Simulation summary

formula, symmetry, functional, remark, result, experimental value
Ge2N3H, Cmc21, r2SCAN, without LO-TO splitting, highest phonon wavenumber at q = 0 (without LO–TO splitting) 3452 cm⁻¹, -
Ca3Sc5Al4, P4/mmm, r2SCAN, -, net spin moment 0.06 Bohr magnetons per atom, -
RuRhAs2, P21/m, r2SCAN, -, formation energy from the elements -0.45 eV per atom, -
W9Al2Si, P4_2/mmc, r2SCAN, -, cell volume per atom 15.2 Å3/atom, -
inverse perovskite LiSrF3, -, r2SCAN+rVV10, -, formation energy from the elements -3.82 eV per atom, -
KYSe2, R-3m, evGW0 from r2SCAN, -, smallest direct gap from eigenvalue self-consistent GW0 4.66 eV, -
SrNiCuSi, R3m, r2SCAN, -, "width of the energy window where the principal components of Re ε differ in sign 0.66 eV; CIE 1976 a,b chroma 11; L* value 75; a* (redness/greenness) 10; b* component in CIE L*a*b* color space 4; lowest of the three principal plasma energies 1.46 eV", -
PtCd2, P4/mmm, PBEsol, -, resistivity of a square wire of width 8 nm at 300 K 16.5 μΩ-cm, -
3R-copper indium oxide, -, HSE06, -, theoretical band gap 1.71 eV, -
LiPtCd2, Fm-3m, r2SCAN, -, net spin moment 0.00 Bohr magnetons per atom, -
Zr2CoAs2, P6_3/mmc, r2SCAN, -, theoretical band gap 0.00 eV, -
Cs2MnSnCl6, P4/mmm, r2SCAN+rVV10, -, formation energy from the elements -1.84 eV per atom, -
Na2NbWO5N, Pc, r2SCAN+rVV10, -, theoretical band gap 1.72 eV, -
LiTaWO6, R3, r2SCAN, -, net spin moment 0.00 Bohr magnetons per atom, -
Na2ZnBr4, Pmn2_1, r2SCAN+rVV10, -, formation energy from the elements -1.42 eV per atom, -
rubidium auride (RbAu), P2_12_12_1, r2SCAN, -, cell volume per atom 34.3 Å3/atom, "RbAu (Pm-3m): volume = 34.41 Å³/atom (293 K, diffraction)"